DFT results

We ran DFT-PBE on perovskite AlCTi3 (-0.75% biaxial strain in the (001) plane) and found that its DOS near EF (about ±0.2 eV) is 0.597 states/eV per atom. We ran DFT-PBE on ordered Li2Se0.25S0.75 (#221) and found that its V/N is 16.2 Å3/atom. We ran DFT (r2SCAN) on hcp Zn (P63/mmc) and found that its DOS near EF (about ±0.4 eV) is 0.172 states/eV per atom. We ran DFT-PBEsol on L12 zirconium trialuminide and found that its elastic stiffness constant C44 is 79.85 GPa, its isotropic Poisson ratio (VRH) is 0.232, its isotropic aggregate VP is 6.947 km s⁻¹, its aggregate shear-wave velocity VS is 4.103 km s⁻¹ and its Debye temperature ΘD from the average sound velocity is 527.5 K. In the lab, ZrAl3 (I4/mmm) shows a Poisson's ratio of 0.19 (single crystal) and a Debye temperature of 575 K (from elastic constants, from measured room-temperature elastic constants). We ran HSE06@PBE on beta-cristobalite silica (#122) (+3% biaxial strain in the (001) plane) and found that its theoretical minimum direct energy gap is 7.529 eV. In the lab, unstrained SiO2 (P42/mnm) shows an optical gap of 8.75 eV (single crystal, 290 K, optical absorption threshold). When titanium aluminide (#164) (2 + 2 superlattice) is calculated with DFT-PBEsol, the ρλ product along [001] is 30.36 10⁻¹⁶ Ω m². When CTaW (#156) is calculated with DFT-PBEsol, the heat of formation is -0.39 eV per atom. When AgAl (#156) is calculated with DFT (r2SCAN), the ρph(300 K) in the ab plane is 8.608 μΩ·cm, the phonon-limited resistivity along the c axis at 300 K is 9.498 μΩ·cm, the electron-phonon coupling strength λ is 0.382 and the electronic MFP λe (T = 300 K) is 16.28 nm. When Al4IrRh3 (#229) is calculated with DFT-PBEsol, the V/N is 13.2 Å3/atom. When wurtzite zinc oxide (#186) (+2.4% biaxial strain in the (0001) plane) is calculated with DFT-PBEsol, the lattice parameter a is 3.309 Å, the c lattice constant is 5.080 Å, the mass per unit volume is 5.611 g/cm^3, the average nearest-neighbor distance is 1.987 Å, the shortest Zn nearest-neighbour distance is 1.987 Å and the distance from Zn to its farthest first-shell neighbor is 1.993 Å. In the lab, unstrained ZnO (P63mc) shows a density of 5.606 g/cm³ (bulk). In the lab, unstrained ZnO (wurtzite, P63mc) shows a = 3.249, c = 5.205 Å (synthetic). When diamond-cubic Ge (Fd-3m) (-0.75% biaxial strain in the (001) plane) is calculated with GFN1-xTB (tight binding), the DOS near EF (about ±0.2 eV) is 0.026 states/eV per atom, the strain-induced change in total energy is 0.955 meV/atom and the mean in-plane normal stress in the tension-positive convention is -0.800 GPa. We ran DFT-PBE on antifluorite potassium selenide (at 2 GPa) and found that its V/N is 35.1 Å3/atom. In experiments on K2Se (Fm-3m) at ambient pressure, the volume is 37.69 Å³/atom (diffraction). When La2Se3 (P-3m1) is calculated with DFT-PBE, the theoretical electronic band gap is 1.76 eV. Measurements on La2Se3 (I-43d) find a band gap of 2.3 eV. When B2 AgSc is calculated with DFT (r2SCAN), the DOS near EF (about ±0.2 eV) is 0.704 states/eV per atom and the average Fermi velocity is 5.290 10⁵ m/s. When ordered Ti0.5Zr0.5C (#141) is calculated with DFT-PBEsol, the bulk modulus is 245 GPa. When Cd2Te3Zn (#119) is calculated with DFT-PBEsol, the lattice parameter a is 4.487 Å, the c lattice constant is 19.11 Å, the mass per unit volume is 5.812 g/cm^3 and the average nearest-neighbor distance is 2.728 Å. When A15 V3Pt (Pm-3n) is calculated with DFT-PBEsol, the V/N is 13.4 Å3/atom. In experiments on it, the volume is 13.89 Å³/atom (diffraction). We ran DFT (LDA) on Zn4Te3Se (P-43m) and found that its bulk modulus is 60 GPa. We ran DFT-PBEsol on H4Na2Pt (#139) and found that its modulus of rigidity (Hill average) is 13.33 GPa, its aggregate Young's modulus Y (VRH) is 34.00 GPa, its elastic stiffness constant C11 is 51.71 GPa, its elastic stiffness constant C12 is 10.52 GPa and its elastic stiffness constant C13 is 13.36 GPa. When C2SiZr (#160) is calculated with SevenNet-l3i5 (machine-learned potential) (remark: doubtful: the cell is unstable against strain in DFT), the modulus of rigidity (Hill average) is 50.93 GPa, the aggregate Young's modulus Y (VRH) is 137.3 GPa, the elastic stiffness constant C11 is 259.9 GPa, the elastic stiffness constant C12 is 109.2 GPa, the elastic stiffness constant C13 is 87.53 GPa and the elastic stiffness constant C33 is 268.8 GPa. We ran DFT-PBEsol on InNZr2 (#194) and found that its heat of formation is -1.22 eV per atom. We ran HSE06@PBE on B3N2P (#119) and found that its theoretical electronic band gap is 2.16 eV. We ran DFT (LDA) on ordered HgS0.5Se0.5 (#156) (remark: without LO-TO splitting) and found that its maximum zone-center phonon frequency (no LO-TO splitting) is 254 cm⁻¹. When ordered Ga0.5Al0.5N (#123) (+2.4% biaxial strain in the (001) plane) is calculated with DFT-PBEsol, the elastic stiffness constant C33 is 444.6 GPa, the elastic stiffness constant C44 is 253.0 GPa, the strain-induced change in total energy is 12.18 meV/atom, the mean in-plane normal stress in the tension-positive convention is 8.764 GPa, the isotropic Poisson ratio (VRH) is 0.195 and the isotropic aggregate VP is 8.817 km s⁻¹.